First-principles data

CoFe3Ta2, (10-10)-cut slab, roughly 12 angstroms thick, using the ordered phase's crystallographic axes, outermost iron atoms replaced by ruthenium; DFT-PBEsol; magnetic moment 0.53 μB per atom
CuNiCo (P4/nmm, #129), (100) surface plane, t_film = 3.7 Å; DFT (r2SCAN); magnetic moment 0.92 μB per atom
Fe5Si (P-3m1, #164), (10-10) surface plane, t_film = 10.2 Å; DFT-PBEsol; magnetic moment 1.73 μB per atom
AgRhTi4, (110)-cut slab, t ≈ 8 Å, outermost Rh atoms replaced with Cu; DFT (r2SCAN); magnetic moment 0.37 μB per atom
Cu3BaO4 (Cmmm, #65); r²SCAN+D4; magnetic moment 0.12 μB per atom
CrPdO4 (I4_1md, #109), (110) surface plane, t_film = 4.5 Å; DFT-PBEsol; magnetic moment 0.00 μB per atom
Ga4Rh5Fe (P4/mmm, #123); HSEsol; magnetic moment 0.46 μB per atom
Pb2FeLiO6 (R3, #146); LDA+U (remark: doubtful: the result may owe much to the strain of another method's geometry); magnetic moment 0.45 μB per atom
PdGdKO3 (C2/m, #12), (100) surface plane, t_film = 6.3 Å; HSEsol; magnetic moment 1.17 μB per atom
MnPdLaGe2 (I-4m2, #119), (100) surface plane, t_film = 6.4 Å; DFT-PBEsol; magnetic moment 0.71 μB per atom
Co4AlB (I422); DFT-PBEsol; magnetic moment 0.64 μB per atom
IrLa2MgO6, (010)-cut slab, t ≈ 8 Å, outermost O atoms replaced with Se; SOGGA; magnetic moment 0.03 μB per atom
Pt5Co2Mn (Fmm2, #42); DFT-PBEsol; magnetic moment 1.18 μB per atom
MnFeCo5 (P2/m); DFT (r2SCAN); magnetic moment 2.22 μB per atom
TbAl2Ge2 (P-3m1); DFT (r2SCAN); magnetic moment 1.16 μB per atom
CuNi3Fe2 (P4/mmm, #123), (110) surface plane, t_film = 7.0 Å; N12; magnetic moment 1.14 μB per atom
Ga2V2Nb, (001)-cut slab, ~10 Å thick ({110} of the parent tetragonal lattice), outermost V replaced by Ti; DFT-PBEsol (remark: doubtful); magnetic moment 0.06 μB per atom
MoFr2OCl5 (I4mm, #107); DFT (r2SCAN); magnetic moment 0.11 μB per atom
Zn8Pt2Mn (Immm, #71), (010) surface plane, t_film = 10.5 Å; DFT-PBEsol (remark: not the ground state); magnetic moment 0.30 μB per atom
CoAg3Zn4 (P4/mmm), (110) surface, 8.0 Å film; DFT (r2SCAN); magnetic moment 0.20 μB per atom
MnFeNiGa (F-43m); HISS; magnetic moment 1.56 μB per atom [lab value: saturation moment per atom = 0.8625 μB (5 K, SQUID magnetometry)]
Co2LaP2 (P4/nmm, #129), (100) surface plane, t_film = 6.0 Å; DFT-PBEsol; magnetic moment 0.00 μB per atom
CdV2Br6 (C2/m, #12); r²SCAN+D3(BJ)-ATM (remark: not the ground state); magnetic moment 0.67 μB per atom
CoFeTe4 (P2/m, #10), 2D sheet, 1 monolayer; HSE12; magnetic moment 0.59 μB per atom
γ-MnO2 (C2/m, #12), (001) surface plane, t_film = 19.6 Å; hybrid DFT (HSE06) (remark: not the ground state); magnetic moment 1.00 μB per atom
Rb2CoO3 (Cmce); DFT (r2SCAN) (remark: not the ground state); magnetic moment 0.83 μB per atom
RuZn3CaO6 (R-3c, #167); DFT (r2SCAN); magnetic moment 0.18 μB per atom
NbNiSi2 (P4/nmm), (100) surface, 8.9 Å film; DFT-PBEsol; magnetic moment 0.00 μB per atom
EuRhSi3 (I4mm); DFT-PBEsol; magnetic moment 1.33 μB per atom
Co3Si (Pmmn), (100) surface, 5.9 Å film; hybrid DFT (HSE06); magnetic moment 1.33 μB per atom
CoPd (R-3m), (0001) surface, 8.4 Å film; DFT-PBEsol; magnetic moment 1.04 μB per atom
ZrTiCrN3 (I4mm, #107), (110) surface plane, t_film = 6.5 Å; r²SCAN+rVV10; magnetic moment 0.50 μB per atom